Q: What does PBEsol give for a sheet of HfZrSn2N4Cl4?
A: The heat of formation is -1.09 eV per atom.

Q: What does LDA give for a nanosheet of GaSbSe2Te in R3m (1-layer) (remark: doubtful: it includes the strain energy of another functional's geometry)?
A: The heat of formation is -0.17 eV per atom.

Q: What does PBE give for VTiO4 in Cmmm?
A: The heat of formation is -2.67 eV per atom.

Q: What does PET-MAD-S 1.6 (machine-learned potential) give for Zr4Se3S5 in P1?
A: The heat of formation is -1.64 eV per atom.

Task: estimate the PBEsol result for SnCs4GeI7Cl5 in P1.
Answer: heat of formation -1.26 eV per atom

Q: What does optB86b-vdW give for NbTaAs2 in Imm2 (remark: doubtful: it includes the strain energy of another functional's geometry)?
A: The heat of formation is -0.62 eV per atom.

Q: What does MACE-MPA-0 (machine-learned potential) give for CdHgSTe in Pmm2?
A: The heat of formation is -0.33 eV per atom.

Task: estimate the MACE-MPA-0 (machine-learned potential) result for Zr2GeSi3N8 in Pm.
Answer: heat of formation -0.92 eV per atom

Q: What does PET-OMat-S+D3(BJ) (machine-learned potential) give for Bi4SeS4Te in Cm?
A: The heat of formation is -0.37 eV per atom.

Task: estimate the MACE-MPA-0 (machine-learned potential) result for IrNi5Pd2Si8 in Cm.
Answer: heat of formation -0.53 eV per atom

Task: estimate the PET-OMat-S (machine-learned potential) result for Nb3Ta3C5N in C2.
Answer: heat of formation -0.34 eV per atom

Q: What does PET-OMat-S+D3(BJ) (machine-learned potential) give for AlGaNP in P3m1?
A: The heat of formation is -0.44 eV per atom.

Q: What does PBE give for YScInN3 in Imm2?
A: The heat of formation is -1.07 eV per atom.

Task: estimate the PBE result for δ′-NbN.
Answer: heat of formation -1.15 eV per atom
In the lab, NbN (ε, hexagonal, P63/mmc) shows a formation enthalpy of -234 kJ/mol, or -1.21 eV/atom.

Task: estimate the LDA result for V2NbTaSe10 in Cm (remark: doubtful: it includes the strain energy of another functional's geometry).
Answer: heat of formation -0.32 eV per atom

Q: What does PBEsol+D3(BJ) give for a nanosheet of In2SeS in P-3m1 (1-layer) (remark: doubtful: it includes the strain energy of another functional's geometry)?
A: The heat of formation is -0.40 eV per atom.

Task: estimate the PBEsol result for TeSeO6 in P21/c (remark: doubtful: it includes the strain energy of another functional's geometry).
Answer: heat of formation -0.58 eV per atom

Task: estimate the SevenNet-0 (machine-learned potential) result for HfTi2N2O in I4mm.
Answer: heat of formation -1.99 eV per atom

Task: estimate the PBE result for Mo2C in Pbcn (remark: doubtful: it includes the strain energy of another functional's geometry).
Answer: heat of formation -0.19 eV per atom
Experimentally, it has a formation enthalpy of -52.3 kJ/mol (orthorhombic, 298 K).

Q: What does PBE+D3(BJ) give for Sn2NbS4Se2 in Cm?
A: The heat of formation is -0.62 eV per atom.

Q: What does r2SCAN+D3(BJ) give for chalcopyrite GaCuS2 (remark: doubtful: it includes the strain energy of another functional's geometry)?
A: The heat of formation is -0.76 eV per atom.

Q: What does PBE give for BaH2 in Pnma (remark: doubtful: it includes the strain energy of another functional's geometry)?
A: The heat of formation is -0.49 eV per atom.
Experimentally, it has a formation enthalpy of -171.5 kJ/mol, or -0.5925 eV/atom (orthorhombic, 298 K).

Q: What does PBEsol give for karrooite (MgTi2O5) in Cmcm (remark: doubtful: it includes the strain energy of another functional's geometry)?
A: The heat of formation is -3.05 eV per atom.
Experimentally, it has a formation enthalpy of -2509 kJ/mol, or -3.251 eV/atom (298 K, NIST-JANAF thermochemical tables).

Q: What does PBEsol give for Zn3HgS4 in Cm?
A: The heat of formation is -0.65 eV per atom.